Computed values

compound	symmetry	experiment	functional	result
ordered AgGa₀.₅Al₀.₅O₂	P3̄m1	-	hybrid DFT (HSE06)	theoretical min. direct gap 3.79 eV
Sr₃Al₂O₆	R3c	Sr3Al2O6 (Pa-3): band gap = 6.3 eV	hybrid DFT (HSE06)	theoretical min. direct gap 5.15 eV
CaTaO4	P-1	-	hybrid DFT (HSE06)	theoretical min. direct gap 5.36 eV
AgCd₂GaS₄	I4̄2m	AgCd2GaS4 (orthorhombic, Pmn21): optical gap = 2.15 eV (300 K)	DFT (r2SCAN)	theoretical min. direct gap 1.44 eV
Mg2CdSe3	Cmc21	-	hybrid DFT (HSE06)	theoretical min. direct gap 2.98 eV
MgMnB₂O₅	P1̄	-	hybrid DFT (HSE06)	theoretical min. direct gap 5.08 eV; ρ 3.34 g/cc; signed distance to the hull of all other phases (positive above) 2 meV atom⁻¹
MgAs₂	I4₁22	-	hybrid DFT (HSE06)	theoretical min. direct gap 1.50 eV; theoretical band gap with SOC 1.47 eV
Ca2Ni3O8	C2/m	-	hybrid DFT (HSE06)	theoretical min. direct gap 2.70 eV
MgHgZn2S4	I-42m	-	hybrid DFT (HSE06)	theoretical min. direct gap 2.73 eV
Ge₄SiSe₆	Cc	-	hybrid DFT (HSE06)	theoretical min. direct gap 1.81 eV; theoretical band gap with SOC 1.61 eV
BaZn₂O₃	Immm	-	hybrid DFT (HSE06)	theoretical min. direct gap 3.69 eV; theoretical band gap with SOC 3.13 eV
MgGa₂SiN₄	Pmn2₁	-	hybrid DFT (HSE06)	theoretical min. direct gap 4.58 eV; theoretical band gap with SOC 4.50 eV
alpha-SrSiO₃	C2/c	-	hybrid DFT (HSE06)	theoretical min. direct gap 6.48 eV
ordered ZnSe₀.₂S₀.₈	I4̄	-	hybrid DFT (HSE06)	theoretical min. direct gap 3.21 eV
Sn₂Sb₂Se₅	P3̄m1	-	hybrid DFT (HSE06)	theoretical min. direct gap 0.38 eV
rock-salt MgS	Fm-3m	density = 2.7 g/cm³	hybrid DFT (HSE06)	theoretical min. direct gap 4.86 eV; ρ 2.67 g/cc; signed distance to the hull of all other phases (positive above) -801 meV atom⁻¹
Cd₂P₂Se₆	R3̄	band gap = 2.28 eV (rhombohedral), density = 5.12 g/cm³ (rhombohedral, experimental)	HSE06+D3	theoretical min. direct gap 2.53 eV; theoretical band gap with SOC 2.28 eV; ρ 5.39 g/cc; signed distance to the hull of all other phases (positive above) -93 meV atom⁻¹
Zn₃Ta₂O₈	C2/c	band gap = 4.5 eV (powder, UV-Vis diffuse reflectance)	hybrid DFT (HSE06)	theoretical min. direct gap 5.45 eV; theoretical band gap with SOC 5.45 eV
SnSb₂Te₄	R3̄m	-	hybrid DFT (HSE06)	theoretical min. direct gap 0.46 eV; theoretical band gap with SOC 0.09 eV
Bi₃VO₇	P1̄	-	hybrid DFT (HSE06)	theoretical min. direct gap 3.84 eV